First-principles data

| formula | symmetry | system | method | V/N [Å^3/atom] | observed |
|---|---|---|---|---|---|
| geikielite (MgTiO3) | R-3 | external pressure of 5 GPa | DFT (PBEsol) | 9.9 | MgTiO3 (R-3) at ambient pressure: volume 10.25 Å³/atom (diffraction) |